Computed values

According to PBE+D3(BJ), rhombohedral In (R-3m, #166) has a cell volume per atom of 26.5 Å3/atom. Experiment gives In (I4/mmm) a volume of 25.49 Å³/atom (diffraction).

At the GGA-PBE level, cubic Fe5NiO8 (F-43m, #216) shows a cell volume per atom of 10.5 Å3/atom.

At the MACE-MPA-0+D3(BJ) (machine-learned potential) level, hexagonal InTe (P6_3/mmc, #194) shows a cell volume per atom of 35.3 Å3/atom. When InTe (Fm-3m) is measured, the volume is 29.22 Å³/atom (diffraction).

At the GGA-PBE level, hexagonal PtSi (P6_3mc, #186) shows a cell volume per atom of 19.7 Å3/atom. Measurements on PtSi (Pnma) find a volume of 14.79 Å³/atom (diffraction).

At the PW91 level, rhombohedral ScGaP2 (R-3m, #166) shows a cell volume per atom of 18.4 Å3/atom.

At the EAM (force field) level, rhombohedral NiAg (R-3m, #166) (+0.5% uniaxial strain along [0001]) shows a cell volume per atom of 14.6 Å3/atom.

According to GGA-PBEsol, orthorhombic Y3TaO7 (Cmcm, #63) has a cell volume per atom of 13.0 Å3/atom. As measured, Y3TaO7 (C2221) has a volume of 13.17 Å³/atom (diffraction).

According to GGA-PBE, rhombohedral Y2ZnO4 (R3m, #160) (-1.5% biaxial strain in the (11-20) plane) has a cell volume per atom of 14.5 Å3/atom.

At the r²SCAN level, orthorhombic Pb3HfNb2O9 (Cmmm, #65) (+2.4% biaxial strain in the (001) plane) shows a cell volume per atom of 14.0 Å3/atom.

At the GGA-PBEsol level, YbSiCO (P3m1) shows a cell volume per atom of 14.9 Å3/atom.

According to GFN1-xTB (tight binding), monoclinic ZrTi5N6 (C2/m, #12) (-1.2% uniaxial strain along [010]) has a cell volume per atom of 9.2 Å3/atom.

According to DFT-LDA, ZnO has a cell volume per atom of 11.5 Å3/atom. In the lab, ZnO (P63mc) shows a volume of 11.90 Å³/atom (293 K, diffraction).